Calculated properties

bismuth nickel hafnium oxide (Bi₂NiHfO₆) (R3, no. 146) / r2SCAN+U+rVV10 / volume 15.2 A^3/atom
Mn₂Fe₂Co intermetallic (R3̄m, no. 166), (112̄3) face / r2SCAN / work function φ 3.88 eV
SnIrTeSe6 (P2/m) / r2SCAN+rVV10 / volume 24.7 A^3/atom
zinc tungsten oxide (Zn₃WO₆) (R3̄, no. 148) / r2SCAN / formation energy from the elements -1.84 eV per atom
Zn₃As₂ (zinc arsenide) (P4₂/nmc, no. 137), spin polarization neglected / r2SCAN+rVV10 / calculated minimum vertical gap between the valence and conduction bands 0.22 eV [observed: Zn3As2 (I41/acd): band gap = 1.0 eV]
cobalt gallium oxide (CoGa₂O₅) (C2/m, no. 12) / r2SCAN+U / formation energy from the elements -1.68 eV per atom
ZnGeO2 (P212121) / r2SCAN / magnetization M 0.00 μB/atom
tantalum ruthenium arsenide (TaRuAs) (Pnma, no. 62) / r2SCAN / shear modulus 90 GPa / Young's modulus E 242 GPa